Calculated properties

Experiment gives unstrained LaFe4P12 (Im-3) a volume of 14.13 Å³/atom (diffraction). We ran GGA-PBE on LaFe4P12 [Im-3] (-2.4% uniaxial strain along [111]) and found that its volume is 14 Å³/atom.
We ran GGA-PBEsol on SnSi4C3Ge2 [P3m1, #156] (at p = 2.5 GPa) and found that its volume is 15 Å³/atom.
Experiment gives Pt (Fm-3m) a volume of 15.08 Å³/atom (diffraction). We ran PW91 on hcp platinum [P63/mmc, #194] and found that its volume is 16 Å³/atom.
We ran PET-OMat-S (machine-learned potential) on ordered Si0.5Ge2.5N4 [Pm, #6] and found that its volume is 12 Å³/atom.
When AlCuIr [F-43m, #216] is calculated with PET-OMat-S (machine-learned potential), the volume is 15 Å³/atom.
In the lab, In (I4/mmm) at ambient pressure shows a volume of 26.02 Å³/atom (diffraction). When face-centered tetragonal indium metal (at p = 4 GPa) is calculated with RPBE, the volume is 26 Å³/atom.
When ZnV2O6 (C2) is measured, the volume is 11.07 Å³/atom (diffraction). We ran GGA-PBEsol on ZnV2O6 [C2] and found that its volume is 13 Å³/atom.
We ran MACE-MPA-0 (machine-learned potential) on SnPbGe2 [P-4m2] (-0.5% biaxial strain in the (110) plane) and found that its volume is 30 Å³/atom.